r²SCAN+rVV10 run on cubic CaLa3SnSe3 (space group No. 221) finished: V/N = 30 Å³/atom
r²SCAN+rVV10 run on NaYCS (space group C2/m) finished: V/N = 18 Å³/atom
r²SCAN run on tetragonal YAg2Si2 (space group No. 139) finished: V/N = 18 Å³/atom
r²SCAN run on rhombohedral CsCdIn6 (space group No. 166) finished: V/N = 33 Å³/atom
HSE run on K2NaInF6 (space group Fm-3m) finished: V/N = 16 Å³/atom
r²SCAN+rVV10 run on monoclinic NaBiO2 (space group No. 15) finished: V/N = 15 Å³/atom; vs experiment: volume = 15.60 Å³/atom (diffraction)
optB86b-vdW run on monoclinic SrHSeBr (space group No. 12) finished: V/N = 29 Å³/atom
r²SCAN run on NbAs (space group P-6m2) finished: V/N = 18 Å³/atom; vs experiment: NbAs (I41md): volume = 17.39 Å³/atom (diffraction)
r²SCAN+rVV10 run on trigonal Sn2Sb2Te3Se2 (space group No. 164) finished: V/N = 30 Å³/atom
r²SCAN run on cubic Gd3MgH8 (space group No. 221) finished: V/N = 11 Å³/atom
r²SCAN run on trigonal Li6NiSi2 (space group No. 156) finished: V/N = 13 Å³/atom
vdW-DF-cx run on orthorhombic BiO(NO3) (space group No. 39) finished: V/N = 14 Å³/atom
r²SCAN+rVV10 run on rhombohedral Cs3(PF6)2Br (space group No. 167) finished: V/N = 20 Å³/atom
r²SCAN+rVV10 run on RbTlSe (space group Pnma) finished: V/N = 35 Å³/atom
r²SCAN run on hexagonal CaMgPt2 (space group No. 194) finished: V/N = 19 Å³/atom
r²SCAN run on tetragonal Rb2ZnTiO4 (space group No. 82) finished: V/N = 17 Å³/atom
r²SCAN run on orthorhombic CaLa3Si4 (space group No. 38) finished: V/N = 25 Å³/atom
r²SCAN run on orthorhombic CaZnNBr (space group No. 63) finished: V/N = 22 Å³/atom
r²SCAN+rVV10 run on monoclinic Cd2ZnTeO6 (space group No. 14) finished: V/N = 11 Å³/atom
r²SCAN+D4 run on (HF)(NF3) (space group P21) finished: V/N = 12 Å³/atom
r²SCAN+rVV10 run on tetragonal Ag2HgI4 (space group No. 121) finished: V/N = 37 Å³/atom; vs experiment: Ag2HgI4 (I-4): volume = 36.01 Å³/atom (diffraction)
r²SCAN+U run on cubic K2BeVF6 (space group No. 225) finished: V/N = 12 Å³/atom
r²SCAN+rVV10 run on rhombohedral Zn(NO3)2 (space group No. 146) finished: V/N = 11 Å³/atom
HSE06+D3 run on orthorhombic SbSI (space group No. 62) finished: V/N = 28 Å³/atom; vs experiment: volume = 29.73 Å³/atom (diffraction)